{"formula": "rhombohedral F6OSi2", "sg": "R-3", "xc": "r²SCAN", "bulk elastic modulus [GPa]": 8}
{"formula": "triclinic Cr3Gd2S12", "sg": "P-1", "xc": "r²SCAN", "bulk elastic modulus [GPa]": 52}
{"formula": "rhombohedral Br4H3Tl", "sg": "R-3c", "xc": "r²SCAN+rVV10", "bulk elastic modulus [GPa]": 15}
{"formula": "Fe9(OH)27·5H2O", "sg": "P1", "xc": "r²SCAN+U+rVV10", "bulk elastic modulus [GPa]": 35}
{"formula": "PrNiSb", "sg": "F-43m", "xc": "r²SCAN", "bulk elastic modulus [GPa]": 88}
{"formula": "V5CrGa3N3", "sg": "C2/m", "xc": "r²SCAN", "bulk elastic modulus [GPa]": 156}
{"formula": "monoclinic HfO6Pb2Re", "sg": "C2/m", "xc": "r²SCAN", "bulk elastic modulus [GPa]": 187}
{"formula": "calcite-type AlBO3", "sg": "R-3c", "xc": "r²SCAN", "bulk elastic modulus [GPa]": 227, "lab value": "bulk modulus = 207.2 GPa (synchrotron powder XRD in a diamond anvil cell at room temperature)"}
{"formula": "tetragonal FeGeMg", "sg": "P4/nmm", "xc": "r²SCAN", "bulk elastic modulus [GPa]": 87}
{"formula": "monoclinic CrO7V2", "sg": "C2/c", "xc": "r²SCAN", "bulk elastic modulus [GPa]": 155}
{"formula": "tetragonal GeMn2Ni", "sg": "I4/mmm", "xc": "r²SCAN", "bulk elastic modulus [GPa]": 110}
{"formula": "cubic CFe3Sc", "sg": "Pm-3m", "xc": "r²SCAN", "bulk elastic modulus [GPa]": 110}
{"formula": "monoclinic HMn2O8Rh3", "sg": "P2_1/m", "xc": "r²SCAN", "bulk elastic modulus [GPa]": 193}
{"formula": "Zn7FeScO10", "sg": "R3m", "xc": "r²SCAN+U", "bulk elastic modulus [GPa]": 159}
{"formula": "orthorhombic CrF", "sg": "Pnma", "xc": "r²SCAN+U", "bulk elastic modulus [GPa]": 56}
{"formula": "tetragonal AlCo3", "sg": "P4/mmm", "xc": "r²SCAN", "bulk elastic modulus [GPa]": 186}